Calculated properties

When hexagonal PdSe (space group P63/mmc, no. 194) is calculated with PBEsol, the formation energy per atom is -0.30 eV atom⁻¹.
We ran PET-OMat-S (machine-learned potential) on orthorhombic In2BSbAs2 (space group Imm2, no. 44) and found that its cell volume per atom is 25.3 Å3/atom.
When trigonal WMoN2 (space group P-3m1, no. 164) (+1% strain applied along the [0001] axis) is calculated with optB88-vdW, the cell volume per atom is 10.3 Å3/atom.
We ran PBE on Mg3ZnO4 (space group P3m1) (+1.5% biaxial strain in the (11-20) plane) and found that its CBM effective mass is 0.29 m_e.
We ran PBEsol on AlAs and found that its formation energy per atom is -0.44 eV atom⁻¹. In experiments on AlAs (F-43m), the formation enthalpy is -116.3 kJ/mol (298.15 K).
When stannite-type Cu2ZnSnSe4 (+1.2% (001) biaxial strain) is calculated with r²SCAN, the cell volume per atom is 23.3 Å3/atom. In the lab, unstrained Cu2ZnSnSe4 (I-42m) shows a volume of 22.93 Å³/atom (diffraction).
When orthorhombic Hf2Au3Ga3 (space group Amm2, no. 38) is calculated with MACE-MPA-0 (machine-learned potential), the formation energy per atom is -0.41 eV atom⁻¹.
We ran r²SCAN on cubic BaSrFeBiO6 (space group F-43m, no. 216) and found that its max. atomic spin moment m_s is 2.878 μB.
When Heusler MnNi2Sb (space group Fm-3m) is calculated with PBE, the cell volume per atom is 13.9 Å3/atom. As measured, MnNi2Sb (Fm-3m) has a volume of 13.50 Å³/atom (diffraction).
We ran MACE-MPA-0 (machine-learned potential) on tetragonal MnFePtNi5 (space group P4/mmm, no. 123) (-0.5% (100) biaxial strain) and found that its strain energy is 0.519 meV per atom and its ⟨σ_∥⟩ (tension positive) is -1.399 GPa.
When Ga5AlP6 (space group Cm) (-1% biaxial strain in the (001) plane) is calculated with PBEsol (remark: doubtful), the CBM effective mass is 0.37 m_e.
When trigonal CdHgCa2S4 (space group P3m1, no. 156) is calculated with PBE+D3, the formation energy per atom is -1.19 eV atom⁻¹.